orthorhombic GeS [Pnma]
functional: HSEsol
remark: of the electrons alone, at long wavelengths
refraction index: 3.41
optical birefringence: 0.160
experiment: refractive index = 3.267 (at 589 nm)

orthorhombic RbCu2VS4 [Ama2]
functional: PBEsol
average volume per atom: 22.1 A^3/atom
experiment: volume = 22.71 Å³/atom (293 K, diffraction)

rhombohedral CsGeCl3
functional: revTPSS
E_form: -1.39 eV per atom

monoclinic BiVO2(SeO3)2 [P21/c], on the r2SCAN structure
functional: r2SCANh
calculated VBM–CBM gap: 3.25 eV

monoclinic GaBr3 [P21/c]
functional: HSEsol
lattice parameter a: 9.020 Å
unit cell dimension b: 5.797 Å
c: 11.218 Å
unit-cell angle β: 107.86 °

cubic BSb
functional: HSE06
E_form: 0.30 eV per atom

orthorhombic Tl3AsS4 [Pnma]
functional: BEEF-vdW
average volume per atom: 31.8 A^3/atom
experiment: volume = 27.39 Å³/atom (diffraction)

Cs3Sb2Br9 [P-3m1]
functional: r2SCAN0
average volume per atom: 38.4 A^3/atom
experiment: volume = 37.80 Å³/atom (diffraction)

D024 ZrPd3 [P63/mmc]
functional: B3LYP
lattice parameter a: 5.714 Å
c: 9.432 Å
experiment: a = 5.623, c = 9.254 Å (TiNi3 type)

half-Heusler TiNiSn [F-43m]
functional: vdW-DF-cx
longitudinal sound velocity: 5.64 km s⁻¹
vT: 3.15 km s⁻¹
T_Debye: 406 K
experiment: Debye temperature = 417 K (calorimetric, low-temperature specific heat)

orthorhombic NaIn(TeO3)2 [Pbca]
functional: r2SCAN, corrected for spin-orbit coupling
calculated lowest direct bandgap: 3.51 eV

chalcopyrite CuAlS2
functional: r²SCAN
E_form: -0.97 eV per atom